At the PBEsol+DMFT level, CoNi4Ir7 (space group #65) shows a largest paramagnetic-state d-shell local moment at long times of 0.347 Bohr magnetons, a highest instantaneous on-site magnetic moment of the d electrons of 1.524 Bohr magnetons and a quasiparticle mass enhancement 1/Z of 1.300.
According to PBEsol+DMFT, Na2TiCrSe4 (space group #10) has a largest paramagnetic-state d-shell local moment at long times of 3.518 Bohr magnetons and a highest instantaneous on-site magnetic moment of the d electrons of 3.696 Bohr magnetons.
According to DFT-PBEsol, NpAlGa (space group #191) (SL with (m, n) = (1, 1)) has a polycrystalline transverse sound velocity of 2.063 km/s and a Debye temperature (elastic) of 261.3 K.
According to TASK, xenotime-type dysprosium orthoarsenate has a net magnetization of 0.83 μ_B/atom.
At the MACE-MPA-0 (machine-learned potential) level, ZrHfCrSe (space group #38) (SL with (m, n) = (1, 1)) shows a bulk modulus K of 103 GPa.
At the BLYP level, MgCdSe2 (space group #122) shows an effective mass of electrons of 0.15 m_0.
According to hybrid DFT (HSE06), HfFeZn2Ag2 (space group #44) (SL with (m, n) = (1, 1)) has a mean atomic volume of 16.7 Å³/atom.
Experiment gives CrPt3 (Pm-3m) a net moment of 0.63 μB/atom (from the magnetisation, on an annealed alloy). According to PBEsol+SOC, L12 CrPt3 (space group #221) has a net magnetization of 0.67 μ_B/atom.
At the DFT (r2SCAN) level, Fe3Pd2Pt2Ni (space group #129) (SL with (m, n) = (2, 2)) shows an E_form of -0.22 eV atom⁻¹.
At the hybrid DFT (HSE06) level, Rb2MnBr2Cl2 (space group #35) (SL with (m, n) = (2, 2)) (remark: not the ground state) shows a largest local magnetic moment (spin contribution) of 4.589 Bohr magnetons.
At the DFT-PBEsol level, Gd2Ir3Rh3C2 (space group #166) (SL with (m, n) = (1, 1)) shows a mass density of 14.13 g/cm^3, a ⟨dNN⟩ of 2.249 Å, a length of lattice vector a of 5.875 Å, a c of 14.43 Å, an average bond length from Rh to its 2 closest atoms of 2.068 Å and an average bond length from Ir to its 2 closest atoms of 2.090 Å.
At the DFT-PBEsol level, Cu2Al (space group #62) shows a N(E) within ~0.4 eV of EF of 0.244 states/eV per atom.
According to DFT (r2SCAN), MgIrRuCoC (space group Pmmm) (3 + 3 superlattice) has an E_form of -0.02 eV atom⁻¹.
According to SevenNet-l3i5 (machine-learned potential), Ba2MoWO8 (space group #82) (SL with (m, n) = (1, 1)) has a Hill-averaged shear modulus GH of 22.58 GPa, an E_VRH of 59.43 GPa, a largest normal-mode wavenumber at the simulation cell's Brillouin-zone center of 865.5 cm^-1, a Poisson's ratio (Voigt–Reuss–Hill average) of 0.316, a vL (polycrystal) of 3.958 km/s and a polycrystalline transverse sound velocity of 2.053 km/s.
According to PET-OMat-S (machine-learned potential), Hf2RuRh (space group #123) (SL with (m, n) = (1, 1)) has a Hill-averaged shear modulus GH of 54.47 GPa, an E_VRH of 148.7 GPa, a Poisson's ratio (Voigt–Reuss–Hill average) of 0.365, a vL (polycrystal) of 4.349 km/s, a polycrystalline transverse sound velocity of 2.007 km/s and a Debye temperature (elastic) of 260.6 K.
According to MACE-MPA-0 (machine-learned potential), KRbInCuCl6 (space group #166) (SL with (m, n) = (2, 2)) has an E_form of -1.43 eV atom⁻¹.